Calculated properties

Calculations on C4 Ge2 Si5 Sn1 (P3m1) (-1.5% strain along the [1-100] axis, no transverse cell relaxation) with vdW-DF-cx yield a computed energy band gap of 0.00 eV.
With LAK, we obtain for SrAuMnAs2 (I-4m2) a computed energy band gap of 0.00 eV.
Calculations on Ge4 Ru3 Si1 (P3m1) ((0001) plane strained biaxially by -1.5%) with PBE+SOC yield a computed energy band gap of 0.00 eV.
Calculations on Ge1 O8 Si2 Sn1 (C2) ((001) plane strained biaxially by -3%) with DFT-r2SCAN yield a computed E<sub>g</sub> (direct) of 4.119 eV.
Calculations on cubic CsPbBr<sub>3</sub> (Pm-3m) with DFT-PBE yield an atomic volume of 43.3 Å³/atom. When it is measured, the volume is 40.45 Å³/atom (diffraction).
Calculations on GeSiC2 (P-6m2) (+0.75% biaxial strain in the (0001) plane) with PBE+D3(BJ) yield an atomic volume of 14.7 Å³/atom.
With DFT-PBEsol, we obtain for Mg3Zn2Se5 (C2/m) a crystallographic density D<sub>x</sub> of 5.096 g/cm³, a mean distance to the closest neighbouring atom of 2.662 Å, a lattice parameter a of 12.62 Å, a b-axis lattice constant of 3.807 Å, a cell length c of 9.326 Å and a lattice angle β of the conventional cell of 119.4 deg.
With RPBE, we obtain for Si4 V3 Zr1 (Pm) an average DOS within approximately ±0.2 eV of the Fermi level of 0.800 states/eV per atom.
Calculations on GaAlP2 (P-4m2) (on the lattice of InAlP2) with MS2 yield a m<sub>e</sub>* of 0.20 m0.
With MACE-MPA-0 (machine-learned potential), we obtain for Nb1 O6 Sr2 Zr1 (P4/mmm) a G<sub>VRH</sub> of 77.58 GPa, a Hill-averaged Young's modulus of 200.1 GPa, a Hill-averaged Poisson ratio of 0.290, a longitudinal wave speed c<sub>L</sub> in a polycrystal of 7.015 km s⁻¹, a speed of sound (shear waves, polycrystal) of 3.816 km s⁻¹ and a Debye temperature from elastic constants of 523.5 K.
With DFT-PBE, we obtain for C1 N1 Sc2 (R-3m) a lowest optical-branch frequency at the BZ center (negative for an imaginary mode) of 210.9 cm⁻¹.
Calculations on Cd4 Hg1 S2 Te3 (Cm) ((100) plane strained biaxially by +1%) with HSE06@PBE yield a computed E<sub>g</sub> (direct) of 0.767 eV.